First-principles data

r²SCAN run on CeAsO (space group P4/nmm) (remark: doubtful: it includes the strain energy of another functional's geometry) finished: formation enthalpy = -2.40 eV per atom
PBEsol run on CaBGeP (space group P4/nmm) finished: formation enthalpy = -0.28 eV per atom
PBEsol run on AlB2-type TaB2 (space group P6/mmm), +2.25% shear, axes [11-20] and [1-100] finished: electronic DOS in a window of about ±0.2 eV centered on the Fermi energy = 0.340 states/eV per atom, avg. Fermi velocity v_F = 8.556 10⁵ m/s
PBE+D3(BJ) run on ordered W0.5Mo0.5Te2 (space group P2_1/m) finished: average volume per atom = 24.4 Å³ per atom
vdW-DF-cx run on TiPdGe (space group P-62m) finished: theoretical band gap E_g = 0.00 eV
PBEsol run on MoGe (space group P213), +2% biaxial strain in the (001) plane, other dimensions held finished: electronic DOS in a window of about ±0.2 eV centered on the Fermi energy = 0.768 states/eV per atom, strain energy per atom = 17.58 meV/atom, mean biaxial stress (tension positive) = 8.825 GPa
PET-OMat-S (machine-learned potential) run on Al3PAs2 (space group P3m1) finished: bulk modulus K = 72 GPa
r²SCAN run on Nb4TaZrN6 (space group C2/m), +2% biaxial (100) strain at constant perpendicular cell length finished: electronic DOS in a window of about ±0.4 eV centered on the Fermi energy = 0.297 states/eV per atom, strain energy per atom = 17.59 meV/atom, mean biaxial stress (tension positive) = 12.62 GPa
PBE+D3(BJ) run on NbS2Cl2 (space group C2/m), -3.6% uniaxial deformation along [001], cell otherwise fixed finished: average distance from each atom to its closest neighbor = 2.321 Å, shortest bond length from Nb to its first coordination sphere = 2.482 Å, first-shell Nb bond distance (max.) = 2.870 Å
PBE0 run on Ti2N2O (space group Cmc2_1) finished: theoretical minimum direct band gap = 4.085 eV
SevenNet-l3i5 (machine-learned potential) run on AlInO3 (space group R3) finished: elastic stiffness constant C44 = 58.14 GPa, Poisson's ratio (Hill) = 0.275, speed of sound (longitudinal, polycrystalline) = 6.814 km/s, polycrystalline shear wave velocity = 3.794 km/s, Debye temperature Θ_D from the average sound velocity = 562.6 K
LAK run on FeTaO4 (space group P2/c) (remark: doubtful: it includes the strain energy of another functional's geometry) finished: formation enthalpy = -2.67 eV per atom
PET-MAD-S 1.6 (machine-learned potential) run on Li2TaNbO6 (space group R3), +2.25% shear strain between [11-20] and [0001] finished: strain energy per atom = 1.080 meV/atom, σ_shear = 1.531 GPa
PET-MAD-S 1.6 (machine-learned potential) run on ordered Ga0.5Al0.5N (space group P3m1), under biaxial strain of +1.5% in the (0001) plane finished: softest optical mode frequency at q = 0 (negative if unstable) = 194.0 cm⁻¹
AM05 run on Al3Pt2 (space group P-3m1) finished: electronic DOS in a window of about ±0.2 eV centered on the Fermi energy = 0.172 states/eV per atom
LDA run on BP (space group P-6m2) finished: bulk modulus K = 74 GPa [experiment: BP (zinc blende, F-43m): bulk modulus 174 GPa (powder, 300 K, XRD in diamond anvil cell)]
MACE-MPA-0 (machine-learned potential) run on ordered Cd0.2Zn0.8O (space group R3m) finished: average volume per atom = 13.2 Å³ per atom
PBEsol run on double perovskite LiSr2ReO6 (space group Fm-3m), +2% uniaxial strain along [111] finished: average volume per atom = 12.0 Å³ per atom
RPBE run on Fe2Ni (space group Fm-3m) finished: electronic DOS in a window of about ±0.2 eV centered on the Fermi energy = 1.099 states/eV per atom, avg. Fermi velocity v_F = 2.687 10⁵ m/s, spin polarisation near the Fermi level = -76.90 %, Hill shear modulus = 8.89 GPa, isotropic Young's modulus in the Voigt–Reuss–Hill (VRH) scheme = 26.11 GPa, elastic stiffness constant C11 = 152.6 GPa
WC run on NiCuPtCo (space group P4mm) finished: total magnetic moment per atom = 0.60 μB per atom
PBE+U run on EuBiO2Cl (space group Cmcm) finished: max. atomic spin moment m_s = 6.730 Bohr magnetons
HSE06@PBE run on HfGeSi2O8 (space group Pmmm), +1.2% uniaxial deformation along [100] finished: theoretical band gap E_g = 3.47 eV
GW (G₀W₀@PBE) run on Al2ScYN4 (space group Pmm2) finished: theoretical band gap E_g = 1.77 eV
LAK run on Ca3SbPO8 (space group R3m), fixed Ca3AsPO8 cell finished: electron band mass = 0.49 m_0